DFT results

We ran HSE06 on RuZr₅Ba₂₄O₃₆ (space group #147) and found that its calculated energy band gap is 2.2 eV.
When Hg(SH)Cl (space group P63mc) is calculated with HSE06, the calculated energy band gap is 2.2 eV.
We ran HSE06 on Y3ScO6 (space group R-3) and found that its calculated energy band gap is 6.3 eV.
When Nb₄Ca₅O₁₅ (space group #165) is calculated with HSE06, the calculated energy band gap is 4.2 eV.
When Ba₃GeO (space group #62) is calculated with HSE06, the calculated energy band gap is 0.6 eV. Measurements on Ba3GeO (Pnma) find a band gap of 0.58 eV (orthorhombic inverse perovskite, ceramic, 300 K, diffuse reflectance).
When ZrPbO₄ (space group #88) (start: HSE06) is calculated with G0W0@HSE06 with spin-orbit coupling, the calculated energy band gap is 3.5 eV.
We ran HSE06 on P₂S₇ (space group #14) and found that its calculated energy band gap is 3.0 eV.
When orthorhombic SnCa₂ is calculated with HSE06, the calculated energy band gap is 0.4 eV. In the lab, it shows a band gap of 0.9 eV (298 K).
We ran HSE06+D3 on delafossite InAgO₂ and found that its calculated energy band gap is 1.7 eV. In experiments on it, the band gap is 1.9 eV (α, delafossite).
We ran r2SCAN+rVV10 on ThCu₂Ba₂S₅ (space group #12) and found that its calculated energy band gap is 1.0 eV. As measured, it has a band gap of 1.86 eV (single crystal, single-crystal optical measurement).
When BaMgSe₂O₆ (space group #14) is calculated with HSE06, the calculated energy band gap is 5.3 eV.
When AsSeS (space group #12) is calculated with HSE06, the calculated energy band gap is 0.9 eV.
When SnNa₂Se₃ (space group #14) is calculated with r2SCAN, the calculated energy band gap is 1.8 eV.
When Mg₃CaSi₄O₁₂ (space group #5) is calculated with r2SCAN+rVV10, the calculated energy band gap is 5.7 eV.
When ZnAg₃Ca₂ (space group #8) is calculated with r2SCAN, the calculated energy band gap is 0.0 eV.
When SnZnK₂Te₄ (space group #121) is calculated with r2SCAN+rVV10, the calculated energy band gap is 0.9 eV.